Computed values

lanthanum magnesium molybdenum oxide La2MgMoO6 (space group No. 2) by DFT-HSE06 => calculated bandgap energy 1.78 eV
bismuth aluminum oxide Bi25AlO40 (space group No. 195), spin polarization neglected by DFT-r2SCAN => ΔE_f -1.33 eV/atom
yttrium zinc nitride Y4ZnN3 (space group No. 194) by DFT-PBEsol => average volume per atom 16.8 Å3/atom
sodium iron titanium oxide NaFeTi3O8 (space group No. 8) by r²SCAN+U => shear modulus 77 GPa, Young's modulus of elasticity 204 GPa
lutetium copper silicide LuCu2Si2 (space group No. 139) by DFT-r2SCAN => ΔE_f -0.57 eV/atom
In2LiAsSe2 (space group No. 119) by r²SCAN+rVV10 => volumetric mass density 4.89 g/cm^3, formation energy with respect to competing phases 8 meV/atom, cohesive energy 3.36 eV/atom
Cu3Mo2O9 (space group P-1) by DFT-r2SCAN => average volume per atom 13.4 Å3/atom; vs observed: Cu3Mo2O9 (Pna21): volume = 13.74 Å³/atom (diffraction)
ZrCd7Sn8Sb8As8 (space group P1) by r²SCAN+rVV10 => shear modulus 20 GPa, Young's modulus of elasticity 52 GPa
Cs3Au (space group C2/m), (001) surface by DFT-r2SCAN (remark: on (001), next to Au and Cs) => E_a(H2(g) dissociative adsorption, r2SCAN) 0.695 eV, adsorption energy ΔE_ads of H2 dissociated into neighboring fragments, calculated with r2SCAN 0.17 eV, transition-state energy E_TS for dissociative adsorption of H2 (r²SCAN) 0.69 eV
BaNdInO4 (space group P21/c) by r²SCAN, with faces that a learned potential relaxed and DFT didn't => 5 nm particle formation energy from slabs optimized with a machine learning potential rather than DFT -2.650 eV/atom
CsTaN2 (space group I-42d) by HSE06+D3 => calculated direct band gap 3.41 eV, calculated E_g (with SOC) 3.25 eV, volumetric mass density 6.97 g/cm^3, formation energy with respect to competing phases -177 meV/atom; vs observed: CsTaN2 (Fd-3m): band gap = 2.2 eV (powder, diffuse reflectance)
YSc3O6 (space group P21/m), N on O's site by the study of a defect (r²SCAN, against HSE06's band edges) => mid-gap defect formation energy in the most favourable chemical-potential limit 1.80 eV